| compound | space group | case | method | remark | result | experiment |
|---|---|---|---|---|---|---|
| cubic TiCaO₃ | - | - | PBE | - | volume 11.7 Å³/atom | TiCaO3 (Pnma): volume 11.18 Å³/atom (diffraction) |
| Se | P3₁21 | -2.4% (0001) biaxial strain | revPBE+D3(BJ) | - | energy relative to the unstrained cell 3.794 meV/atom; mean in-plane stress, positive in tension -1.191 GPa | - |
| LaPbAlZrO6 | F-43m | - | r2SCAN | doubtful | mean electron effective mass 0.86 m_e | - |
| Ta2Nb3N5 | R-3m | - | LAK | - | volume 11.0 Å³/atom | - |
| Zr₃HfO₈ | C222 | (001) biaxial strain, ε∥ = +2.25%, ε⊥ = 0 | PBE | - | mean distance to the nearest neighbour 2.110 Å; shortest distance from Hf to its first shell of neighbours 2.105 Å; longest distance from Hf to its first shell of neighbours 2.177 Å | - |
| PtSi | P6₃mc | - | SCAN | - | density of states within about 0.2 eV of the Fermi level 0.287 states/eV per atom; mean Fermi velocity 10.09 10⁵ m/s | - |
| CdSnO2 | Cmc21 | - | LAK | - | calculated smallest direct gap 1.595 eV | - |
| tetragonal BaTiO3 | P4mm | -0.75% biaxial strain in the (001) plane | PBE | - | lattice constant a 3.966 Å; lattice constant c 4.291 Å; density 5.736 g/cm³; mean distance to the nearest neighbour 2.085 Å; shortest distance from Ti to its first shell of neighbours 1.810 Å; longest distance from Ti to its first shell of neighbours 1.996 Å | unstrained BaTiO3 (P4mm): density 6.02 g/cm³ (300 K); unstrained BaTiO3 (tetragonal, P4mm): a = 3.995, c = 4.034 Å (298 K) |
| FeS₂ | Pnnm | constrained to the FeSe₂ lattice | r2SCAN | - | bulk modulus 51 GPa | unstrained FeS2 (Pa-3): bulk modulus 141.2 GPa (X-ray diffraction in diamond-anvil cells) |
| SnTaS₂Te₂ | P6̄m2 | - | optB86b-vdW | - | density of states within about 0.2 eV of the Fermi level 0.572 states/eV per atom | - |
| PbMg | P4/mmm | +3.6% (001) biaxial strain | SevenNet-0 (machine-learned potential) | doubtful: it relaxed to a cell whose proportions differ from the given one's by over 8% | volume 26.7 Å³/atom | - |
| AlGa₃ | I4/mmm | at p = 4 GPa | PBE | - | lowest optical phonon at the zone centre (negative if imaginary) 93.36 cm⁻¹ | - |
| columbite TiO₂ | - | +0.5% (010) biaxial strain | PBEsol | - | energy relative to the unstrained cell 0.485 meV/atom; mean in-plane stress, positive in tension 1.813 GPa | - |
| MnTe | P6₃/mmc | at p = 0.5 GPa | SCAN | - | net magnetic moment 0.00 μB/atom | - |
| Cd₄SSe₃ | Cm | - | Stillinger-Weber (force field) | - | volume 26.9 Å³/atom | - |
| PbGa | C2/m | - | PBEsol | - | volume 24.1 Å³/atom | - |
| InAgKCsCl₆ | P4/nmm | - | LDA | - | calculated band gap 0.62 eV | - |
| Mg₂GeO₂S₂ | Cm | - | HSE06@PBE | - | calculated band gap 2.16 eV | - |
| orthorhombic perovskite MgTiO3 | Pnma | - | r2SCAN | - | volume 9.8 Å³/atom | MgTiO3 (R-3): volume 10.26 Å³/atom (diffraction) |
| W3MoGe3Si5 | P4mm | - | PBEsol | - | calculated band gap 0.00 eV | - |
| MnFe2Co | Cmmm | +4.5% biaxial strain in the (100) plane, other dimensions held | SCAN | - | net magnetic moment 2.60 μB/atom | - |
| wurtzite LiCl | - | +1.6% [0001] uniaxial strain | PBE | - | energy relative to the unstrained cell 0.394 meV/atom; uniaxial stress, positive in tension 0.458 GPa | - |
| MgY2NiAg | Cmmm | +4.5% biaxial strain in the (100) plane | BLYP | - | density of states within about 0.2 eV of the Fermi level 0.878 states/eV per atom; energy relative to the unstrained cell 28.13 meV/atom; mean in-plane stress, positive in tension 3.735 GPa | - |
| ZrGeO4 | P-4m2 | - | LDA | - | mean electron effective mass 0.25 m_e | - |
| hcp Mg | - | - | PBE+D2 | - | density of states within about 0.2 eV of the Fermi level 0.402 states/eV per atom | - |
| MoWV₂S₈ | P6̄m2 | -0.75% (0001) biaxial strain | LDA | doubtful | energy relative to the unstrained cell 1.611 meV/atom; mean in-plane stress, positive in tension -2.221 GPa | - |
| Cu2MgSnS4 | I-4 | +1% biaxial strain in the (001) plane | PBE | - | calculated smallest direct gap 0.237 eV | Cu2MgSnS4 (I-4): band gap 1.55 eV (film, optical absorption) |
| SnTi₃ | Pm3̄m | - | PBE | - | density of states within about 0.2 eV of the Fermi level 1.423 states/eV per atom; shear modulus (Hill average) 33.40 GPa; Young's modulus (Hill average) 91.08 GPa; elastic constant C11 119.4 GPa; elastic constant C12 107.0 GPa; elastic constant C44 84.01 GPa | - |
| AlCdZn | P4mm | -1% [110] uniaxial strain | PBEsol | - | mean transverse strain 0.248 % | - |
| CdAg₂Ni₂Ge | P6̄m2 | - | PBE | - | calculated band gap 0.00 eV | - |
| GeSi2 | I-4m2 | -1% uniaxial strain along [001] | HSE06@PBE | - | calculated smallest direct gap 1.027 eV | - |
| CoTe₂ | - | 2D form | PBE | - | lowest optical phonon at the zone centre (negative if imaginary) 105.8 cm⁻¹ | - |